MgZn2O3 in I4/mmm, No. 139, P = 6 GPa | GW (G0W0 from r2SCAN) | computed minimum direct band gap: 4.964 eV; vs observed: MgZn2O3 (alloy, P63mc): band gap 3.99 eV (film, optical transmission)
Rb2NaZrOF5 in I4mm, No. 107 | optPBE-vdW | computed minimum direct band gap: 5.042 eV
K2SrTa2O7 in I4/mmm, No. 139 | HSE03 | computed minimum direct band gap: 3.758 eV
MgMoSe4 in C2/c, No. 15, +3% equibiaxial strain in (010), other strain components zero | HSE03 | computed minimum direct band gap: 0.576 eV
GaAlN2 in R3m, No. 160, +1% strain applied along the [11-20] axis | HSE06 hybrid DFT | computed minimum direct band gap: 3.947 eV
GeS2 (germanium disulfide) in Pnnm, No. 58 | vdW-DF2 | computed minimum direct band gap: 0.694 eV
half-Heusler ScAuSn in F-43m, -3% uniaxial strain along [001], other dimensions held | HSE06 hybrid DFT | computed minimum direct band gap: 1.713 eV
niobium iron antimonide half-Heusler, -1% (001) biaxial strain | M11 | computed minimum direct band gap: 7.002 eV
Cd2MgS2Te in P3m1, No. 156 | PBE0 | computed minimum direct band gap: 1.706 eV
Ge4SSeTe2 in R3m, No. 160, P = 4.5 GPa | HSE06 hybrid DFT | computed minimum direct band gap: 0.592 eV
alpha′-gallium(III) sulfide in Cc, No. 9, -1% strain applied along the [010] axis | M11 | computed minimum direct band gap: 7.836 eV; vs observed: unstrained Ga2S3 (Cc): band gap 3.2 eV
rhombohedral perovskite potassium niobate, -2% (0001) biaxial strain | HSE06 hybrid DFT | computed minimum direct band gap: 4.315 eV
RbLi2SeCl in I4mm, No. 107 | RS-DDH | computed minimum direct band gap: 4.998 eV
K3InNb2O8 in P-3m1 | HSE06 hybrid DFT | computed minimum direct band gap: 5.921 eV
GaB2NP2 in P3m1, No. 156 | HSE06 hybrid DFT | computed minimum direct band gap: 1.987 eV
zinc-blende MgSe in F-43m | RS-DDH | computed minimum direct band gap: 4.195 eV; vs observed: band gap 4.05 eV (zinc blende, 300 K)
Ra2ZnF6 in P-3m1, No. 164 | DFT (PBEsol) | computed minimum direct band gap: 5.362 eV
AlSiTe3 in C2/m, No. 12, +1.5% equibiaxial strain in (001), other strain components zero | r2SCAN0 | computed minimum direct band gap: 2.643 eV
Zn2GeSiN4 in I-42m, No. 121, -3% strain applied along the [001] axis | AM05 | computed minimum direct band gap: 1.929 eV
Li6OTe2 in Fm-3m, No. 225 | HSE06 hybrid DFT | computed minimum direct band gap: 2.183 eV
Be3Zn3S5Se in P3m1, +1% biaxial strain in the (0001) plane | B1WC | computed minimum direct band gap: 3.332 eV
Pb3Sn3Se2Te4 in C2/m | rVV10 (remark: doubtful: the gap is so narrow that the bands may be crossed or inverted) | computed minimum direct band gap: 0.130 eV
RbLi2CuS2 in I4/mmm, No. 139 | DD-r2SCANH | computed minimum direct band gap: 5.236 eV
Pb5SnS5Te in P3m1, No. 156 | HSE06 hybrid DFT | computed minimum direct band gap: 0.858 eV